Simulation summary

Compound  Space group  System  Method  Remark  Result  expt.
monoclinic Ba₂O₃Zn  C2/c, monoclinic  Ge_O defect (site 1 of 4), sublattice concentration 1/12  PBEsol+U  -  theoretical max. energy gap near EF 1.065 eV; theoretical occupied-unoccupied gap 1.065 eV  -
Cd3SSe2  P31m  N substituting for Se (site 2 of 2), 8.33% N  HSE06  -  theoretical max. energy gap near EF 1.549 eV; theoretical occupied-unoccupied gap 0.000 eV  -
trigonal O₆Ta₂V  P-31m, trigonal  neutral v_O defect, calculated in a cell of 27 atoms  r2SCAN+rVV10  -  theoretical max. energy gap near EF 0.553 eV; theoretical occupied-unoccupied gap 0.553 eV  -
Ga2AlPSb2  P1  As substituting for P (next to 3 Al and 1 Ga), 1 in 6  HISS+SOC  -  theoretical max. energy gap near EF 0.960 eV; theoretical occupied-unoccupied gap 0.960 eV  -
wolframite-type MoNiO₄  -  -  HISS  not the ground state  theoretical max. energy gap near EF 3.922 eV; theoretical occupied-unoccupied gap 3.922 eV; maximum local spin moment 1.773 μ_B  band gap = 1.7 eV (polycrystal, 295 K, optical reflectance edge); MoNiO4 (C2/m): ordered moment = 1.45 μB (for Ni, 1.5 K, neutron powder diffraction)
cubic AcHO  F-43m, cubic  As_O defect, sublattice concentration 1/8  LAK  -  theoretical max. energy gap near EF 2.496 eV; theoretical occupied-unoccupied gap 0.000 eV  -
hexagonal BiK₂Na  P6₃/mmc, hexagonal  neutral V_K defect, calculated in a cell of 32 atoms  r²SCAN  doubtful: the moment doesn't fit the electron count, so bands are partly filled on this k-mesh  theoretical max. energy gap near EF 0.396 eV; theoretical occupied-unoccupied gap 0.000 eV  -
Br₂S₂Zr  -  Sb_S defect (site 1 of 2) in a sheet, doped with 25% antimony  r²SCAN  doubtful  theoretical max. energy gap near EF 0.870 eV  -